Simulation summary

r²SCAN predicts that O grain-boundary diffusion in the (10-11)[1-210] symmetric tilt GB of HCP Ru (remark: this method missed its lab check) has an activation energy including any defect formation (along [1-210]) of 0.95 eV, an activation energy including any defect formation (along [10-1-2]) of 1.88 eV, an activation energy in the easiest direction minus the bulk's of -0.19 eV and an activation energy in the easiest direction minus the bulk's, plus the segregation energy of -1.03 eV.

RPBE on rescaled r2SCAN geometries gives a freestanding 1.24-nm-thick (111)-oriented thin film of Cu (Fm-3m) (6 layers of atoms, upper face decorated with ordered hydrogen adatoms (9 nm⁻²), J ∥ [1-21], T = 300 K) (remark: not checked against measurements) a ballistic conductance per width of 13.8 G₀/nm, a ballistic conductance per cross-sectional area of 0.838 ×10¹⁵ S/m², a ratio to the bulk's ballistic conductance per area of 0.781, a ratio to the bulk's conductivity (at the same constant relaxation time) of 0.555 and a ratio to the clean film's ballistic conductance (along the same crystal direction) of 0.786.

transition-state theory on rev-vdW-DF2//r2SCAN+rVV10 gives the reaction GeH2(g) + H* → GeH3* (insertion in a surface bond) at a surface Si atom on H-covered Si(110) (1.25 nm² cell) (remark: not checked against measurements) a log10 of the rate constant of crossing the barrier in s⁻¹ (from the adsorbed state, 400 °C) of 11.1, a log10 of the rate constant of crossing the barrier in s⁻¹ (from the adsorbed state, 600 °C) of 11.5, a log10 of the rate constant of crossing the barrier in s⁻¹ (from the adsorbed state, 800 °C) of 11.8 and a log10 of the rate constant of crossing the barrier in s⁻¹ (from the adsorbed state, 1000 °C) of 12.0.

r²SCAN gives B2 Mo3 (P4/mbm) (remark: not checked against measurements) a product ρλ of resistivity and mean free path (constant mean free path, along a) of 8.15 ×10⁻¹⁶ Ω m², a product ρλ of resistivity and mean free path (constant mean free path, along c) of 10.5 ×10⁻¹⁶ Ω m² and a product ρλ of resistivity and mean free path (constant mean free path, averaged over directions) of 8.81 ×10⁻¹⁶ Ω m².

r2SCAN+rVV10 gives Y,Gd-codoped t-Hf₀.₅Zr₀.₅O₂ (P42/nmc) with 3.12% Y and 3.12% Gd on the cation sublattice and 1.56% of O sites vacant for charge compensation (fully relaxed, single Hf₁₅Zr₁₅YGdO₆₃ SQS) a density of 8.221 g/cm³ and an effective polar phonon frequency of 200 cm-1.

r²SCAN predicts that a freestanding 0.69-nm-thick (100)-oriented thin film of As1 Nb1 (I4₁md) (4 monolayers) (remark: a slightly lower magnetic state may exist) has a density of states at the Fermi level of 0.899 states/(eV atom).

r2SCAN + Boltzmann transport gives Ge1 Mg1 Ni1 (Pnma) (remark: this method missed its lab check) a phonon-limited resistivity at 373 K (along a) of 40.2 μΩ cm, a phonon-limited resistivity at 373 K (along b) of 16.3 μΩ cm, a phonon-limited resistivity at 373 K (along c) of 22.0 μΩ cm and a phonon-limited resistivity at 373 K (averaged over directions) of 22.8 μΩ cm.

ωB97M-V//ωB97X-D3(BJ) predicts that the gas-phase dissociation MoCpBr2⁺ → MoBr2⁺ + Cp (remark: not checked against measurements) has a dissociation energy at 0 K of 5.05 eV.

r²SCAN gives a Ga atom (bonded to 4 O at 1.80 to 1.89 Å) in amorphous InGaZnO4 of low density (4.75 g/cm³) (defect-free, quenched sample 6) (remark: such values missed their lab check; a learned potential made the glass) a quadrupole coupling C_Q of ⁷¹Ga of -21.1 MHz and a field-gradient asymmetry η of 0.22.

Measurements on ScRu (Pm-3m) find a = 3.203 Å (experimental lattice constant quoted from earlier work). PBEsol predicts that B2 ScRu (Pm-3m) has a lattice constant a of 3.167 Å.

r2SCAN+SOC + Boltzmann transport with a constant mean free path predicts that B32 LiCd (structure optimized with r2SCAN) (remark: not checked against measurements) has a transverse orbital magnetoresistance Δρ/ρ (averaged over three axes, with field times mean free path at 100 T nm) of 0.45 %, a transverse orbital magnetoresistance Δρ/ρ (averaged over three axes, with field times mean free path at 1000 T nm) of 19 %, a longitudinal orbital magnetoresistance Δρ/ρ (averaged over three axes, with field times mean free path at 100 T nm) of 0.25 % and a longitudinal orbital magnetoresistance Δρ/ρ (averaged over three axes, with field times mean free path at 1000 T nm) of 10 %.

r2SCAN-D4//ωB97X-D3(BJ) gives gaseous c-Si6H12 (name: cyclohexasilane) (remark: this method's mean absolute error is over its lab check's limit) a vertical ionization energy of 9.12 eV and an adiabatic electron affinity of 0.39 eV.

PBEsol gives P21/c Hf₀.₇₅Zr₀.₂₅O₂ with 6.25% of the cations replaced by Ga, charge-balanced by O vacancies at 1.56% site concentration (fully relaxed, single Hf₂₃Zr₇Ga₂O₆₃ SQS) (remark: not checked against measurements) a mean optical permittivity of 4.97.

r2SCAN+rVV10 predicts that a free-standing (111) film of 5 cation layers cut from cubic (fluorite, Fm-3m) CeO2 (with 1 NH3 taken up on each face per 51 Å² cell) (remark: not checked against measurements) has an effective coordination number in cation layer 1 (counted from the surface, mean of both faces) of 7.2, an effective coordination number in cation layer 2 (counted from the surface, mean of both faces) of 8.0 and an effective coordination number in cation layer 3 (counted from the surface, mean of both faces) of 8.0.

ωB97M-V//ωB97X-D3(BJ) predicts that gaseous Hf(OMe)3(SMe) (name: (methanethiolato)trimethoxohafnium) has a S 3p share of the orbital emptied by vertical ionization of 82 %, a O 2p share of the orbital emptied by vertical ionization of 5 %, a H 1s share of the orbital emptied by vertical ionization of 5 %, a Hf 5d share of the orbital emptied by vertical ionization of 5 % and a root-mean-square radius of the orbital emptied by vertical ionization of 1.6 Å.

LAK on r2SCAN geometries predicts that a Ga atom (neighbours O at 1.82, 1.84, 1.85 and 1.88 Å; nearest metal Ga at 3.05 Å; 4.55 Å from the defect) at an O vacancy (charge +1; the missing O was bonded to 2 Ga and 1 Zn; nearest metals Ga at 1.5 Å, Zn at 2.3 Å, Ga at 2.4 Å, Ga at 3.0 Å and Zn at 3.5 Å) in amorphous Ga-Zn-O with Ga:Zn = 5:1 (remark: not checked against measurements; a learned potential made the glass; the isotropic part lacks core polarization; this form is never the stable one in HSE06) has an isotropic ⁶⁹Ga hyperfine coupling of 60.7 MHz, a principal ⁶⁹Ga hyperfine value (smallest in size) of 57.0 MHz, a principal ⁶⁹Ga hyperfine value (middle in size) of 57.6 MHz and a principal ⁶⁹Ga hyperfine value (largest in size) of 67.5 MHz.